{"compound": "zinc-blende GaP", "space_group": "F-43m", "method": "PBE+D3", "C33 [GPa]": 132, "C44 [GPa]": 67.7, "C66 [GPa]": 67.7, "experiment": "C44 71.6 GPa (zincblende)"}
{"compound": "spinel cadmium indium sulfide", "method": "revPBE", "lattice parameter a [angstrom]": 11.105, "experiment": "a = 10.819 Å (spinel)"}
{"compound": "hexagonal close-packed rhenium", "method": "rev-vdW-DF2", "longitudinal sound velocity [km/s]": 5.43, "transverse elastic wave velocity [km/s]": 2.92, "Debye temp. [K]": 395, "experiment": "longitudinal speed of sound 5.3 km/s, transverse speed of sound 2930 m/s (hcp), Debye temperature 421 K (hcp, from elastic constants)"}
{"compound": "ZnCr2Se4", "space_group": "No. 227", "method": "r2SCAN+rVV10", "cell volume per atom [Å3/atom]": 21}
{"compound": "gadolinium orthoferrite", "space_group": "No. 62", "method": "BLYP", "K_0 [GPa]": 153, "experiment": "bulk modulus 182 GPa (GdFeO3-type perovskite, isothermal, from high-pressure compression)"}
{"compound": "hedenbergite (CaFeSi2O6)", "method": "revPBE", "cell volume per atom [Å3/atom]": 12, "experiment": "volume 11.23 Å³/atom (100 K, diffraction)"}
{"compound": "NbS2Cl2", "space_group": "No. 12", "method": "r2SCAN-L", "ΔH_f [eV per atom]": -1.2}
{"compound": "cubic rubidium borohydride", "space_group": "No. 216", "method": "revPBE", "ΔH_f [eV per atom]": -0.4, "experiment": "RbBH4 (Fm-3m): formation enthalpy -56.6 kcal/mol (298 K)"}
{"compound": "L21 Pd2ZrIn", "method": "PBE0", "ΔH_f [eV per atom]": -0.9}
{"compound": "yellow-phase cesium tin iodide", "method": "optB88-vdW", "calculated min. direct gap [eV]": 2.11}
{"compound": "celestite (strontium sulfate)", "method": "HSEsol", "electronic part of the relative permittivity (ε_el)": 2.66}
{"compound": "c-zirconia", "method": "r2SCAN+D4", "ΔH_f [eV per atom]": -3.7, "experiment": "ZrO2 (baddeleyite, P21/c): formation enthalpy -1100.6 kJ/mol"}
{"compound": "calcite (calcium carbonate)", "method": "r2SCAN", "lattice parameter a [angstrom]": 4.997, "length of lattice vector c [angstrom]": 16.972, "experiment": "a = 4.991, c = 17.072 Å (calcite, powder XRD Rietveld)"}
{"compound": "cubic cesium lead chloride", "system": "cell and ions relaxed in r2SCAN+rVV10", "method": "r2SCAN0", "calculated energy band gap [eV]": 3.5}
{"compound": "Cr2AlC MAX phase", "space_group": "P63/mmc", "method": "optB86b-vdW", "K_0 [GPa]": 181, "experiment": "bulk modulus 138 GPa (polycrystal, ultrasonic speeds of sound)"}
{"compound": "zircon-type yttrium phosphate", "method": "HSE06", "remark": "without LO-TO splitting", "highest phonon wavenumber at q = 0 (without LO–TO splitting) [cm-1]": 1074, "experiment": "highest zone-centre phonon 1058 cm⁻¹ (Raman)"}
{"compound": "VMoO5", "space_group": "P4/n", "method": "LDA", "m_spin(V) [μ_B]": 0.32, "experiment": "ordered moment 0.41 μB (for V, 2 K, neutron powder diffraction)"}
{"compound": "Tl4CdI6", "space_group": "P4/mnc", "method": "B3LYP", "remark": "it relaxed far from the starting structure", "cell volume per atom [Å3/atom]": 46, "experiment": "volume 37.12 Å³/atom (diffraction)"}
{"compound": "Li2EuGeS4", "space_group": "I-42m", "method": "optB86b-vdW", "m_spin(Eu) [μ_B]": 6.79}
{"compound": "AlB2-type tantalum diboride", "space_group": "No. 191", "method": "LDA", "lattice parameter a [angstrom]": 3.065, "length of lattice vector c [angstrom]": 3.264, "experiment": "a = 3.078, c = 3.265 Å (AlB2 type)"}
{"compound": "eitelite Na2Mg(CO3)2", "method": "revTPSS", "lattice parameter a [angstrom]": 4.969, "length of lattice vector c [angstrom]": 16.414, "experiment": "a = 4.942, c = 16.406 Å (single crystal, single-crystal X-ray diffraction)"}
{"compound": "rutile manganese(II) fluoride", "space_group": "No. 136", "method": "HSE06", "cell volume per atom [Å3/atom]": 13, "experiment": "volume 13.11 Å³/atom (diffraction)"}
{"compound": "β-manganese sulfide", "space_group": "No. 216", "method": "PBE+D3", "remark": "D3 may have made this false", "m_spin(Mn) [μ_B]": 3.69, "experiment": "ordered moment 5 μB (β, zinc blende, for Mn)"}
{"compound": "orthorhombic LuFeO3", "space_group": "Pnma", "system": "on the r2SCAN+U structure", "method": "r2SCAN with its own U and V", "m_spin(Fe) [μ_B]": 4.00, "experiment": "LuFeO3 (P63cm): ordered moment 2.84 μB (for Fe, at 6 K, by neutron diffraction, on a bulk sol-gel sample)"}
{"compound": "monoclinic neodymium phosphate", "method": "BLYP", "remark": "4f levels left out", "calculated energy band gap [eV]": 5.6}
{"compound": "C15 NbCr2", "space_group": "No. 227", "method": "vdW-DF2", "cell volume per atom [Å3/atom]": 15, "experiment": "volume 14.13 Å³/atom (diffraction)"}
{"compound": "Co2Si", "space_group": "Pnma", "method": "r2SCAN0", "magnetic moment per atom [μB per atom]": 0.1}
{"compound": "Na2IrO3", "space_group": "C2/m", "method": "vdW-DF2", "cell volume per atom [Å3/atom]": 12}
{"compound": "La10OSe14", "space_group": "No. 142", "method": "revPBE", "calculated energy band gap [eV]": 1.6}
{"compound": "Li2SiO3", "space_group": "Cmc21", "method": "PBEsol", "cell volume per atom [Å3/atom]": 10, "experiment": "volume 9.83 Å³/atom (298 K, diffraction)"}
{"compound": "Pd2Al", "space_group": "No. 62", "method": "PET-OMATPES (a learned potential that was trained on r2SCAN), at its own relaxed structure and not DFT's", "cell volume per atom [Å3/atom]": 14}
{"compound": "Ca3Al2Si3O12", "space_group": "Ia-3d", "method": "revPBE+D3", "longitudinal sound velocity [km/s]": 9.07, "transverse elastic wave velocity [km/s]": 5.34, "Debye temp. [K]": 805, "experiment": "longitudinal speed of sound 9.31 km/s (grossular (garnet)), transverse speed of sound 5.5 km/s (from the shear modulus), Debye temperature 819 K (298 K, from elastic constants)"}